Simulation summary

* cubic PdCu₄Sn intermetallic (space group F4̄3m, cubic): r2SCAN meta-GGA calculated band gap 0.00 eV
* trigonal NbZrCAs (space group P3̄m1, trigonal): mTASK DOS within ~0.4 eV of EF 0.309 states/eV per atom
* Nb8Ti3AlMo4 (space group Pm-3m): MACE-MPA-0 (machine-learned potential) formation energy per atom -0.07 eV per atom
* rhombohedral Pd₂AuBi₄ intermetallic (space group R3̄m, rhombohedral): r2SCAN meta-GGA volume per atom 25.1 Å^3/atom
* orthorhombic Ti₅Ta intermetallic (space group Amm2, orthorhombic): DFT-LDA (remark: doubtful: it includes the strain energy of another functional's geometry) formation energy per atom 0.09 eV per atom
* tetragonal TiRhCoGa intermetallic (space group I4̄m2, tetragonal): HISS DOS within ~0.4 eV of EF 0.229 states/eV per atom, highest spin moment of any atom 1.705 Bohr magnetons
* cubic WGa₁₂ intermetallic (space group Im3̄, cubic): DFT-LDA DOS within ~0.4 eV of EF 0.321 states/eV per atom
* orthorhombic Cd₃MgSe₃Te (space group Pmm2, orthorhombic): r2SCAN meta-GGA volume per atom 23.8 Å^3/atom
* trigonal calcium lead chloride (Ca₂PbCl₆) (space group P3̄1m, trigonal), (0001) plane strained biaxially by -0.75%: r²SCAN+D3(BJ) calculated band gap 4.48 eV
* orthorhombic Cu₂Au₆In intermetallic (space group Immm, orthorhombic): r2SCAN meta-GGA volume per atom 16.7 Å^3/atom
* monoclinic Bi₃Hg₃Te₅Se (space group Cm, monoclinic): HSE06 hybrid DFT formation energy per atom -0.17 eV per atom
* rhombohedral hafnium titanium chromium nitride (Hf₂Ti₂Cr₃N₇) (space group R3m, rhombohedral), 6 GPa: DFT (PBEsol) calculated band gap 0.00 eV
* O3-NaRhO2 (space group R-3m): r2SCAN meta-GGA crystal density 6.105 g/cm^3, nearest-neighbor distance averaged over all atoms 2.145 Å, a 3.121 Å, c lattice constant 15.28 Å, average distance from the Rh site to its 6 nearest neighbors 2.074 Å; vs expt.: a = 3.097, c = 15.527 Å (diffraction)
* orthorhombic Sb₂GaPAs₂ (space group Imm2, orthorhombic): DFT (PBEsol) volume per atom 24.4 Å^3/atom
* orthorhombic Zr₂NbFe₂ intermetallic (space group Immm, orthorhombic): HSE06 hybrid DFT calculated band gap 0.00 eV
* monoclinic Nb₃TaAs₂N₂ (space group Cm, monoclinic): LAK calculated band gap 0.00 eV
* cubic krypton (Kr) (space group Fm3̄m, cubic), 4.5 GPa: HSE06+D3 volume per atom 32.8 Å^3/atom
* tetragonal FeGaAl intermetallic (space group I4mm, tetragonal): r²SCAN+rVV10 volume per atom 12.4 Å^3/atom
* CdSnCl6 (space group R-3): mBEEF electron effective mass m* 0.57 m0
* monoclinic vanadium molybdenum telluride (V₂MoTe₆) (space group C2/m, monoclinic): DFT-LDA (remark: doubtful: it includes the strain energy of another functional's geometry) formation energy per atom -0.27 eV per atom
* orthorhombic ordered PbGe₀.₄Sn₀.₆ (space group Imm2, orthorhombic), (010) plane strained biaxially by -1%: DFT (PBEsol) DOS within ~0.2 eV of EF 0.202 states/eV per atom, E(ε) − E(0) 1.464 meV per atom, mean in-plane stress (negative in compression) -0.611 GPa
* cubic Au₂CuSn intermetallic (space group Fm3̄m, cubic): r2SCAN meta-GGA volume per atom 17.8 Å^3/atom
* monoclinic Pt₂TaSe₃Te₃ (space group Cm, monoclinic), 4 GPa: HISS calculated band gap 0.00 eV
* orthorhombic Sr₄AgCu₃ intermetallic (space group Pmm2, orthorhombic), +1% strain along the [100] axis, no transverse cell relaxation: r2SCAN meta-GGA DOS within ~0.2 eV of EF 0.541 states/eV per atom, E(ε) − E(0) 0.204 meV per atom, stress along the uniaxial loading direction (positive for tension) 0.423 GPa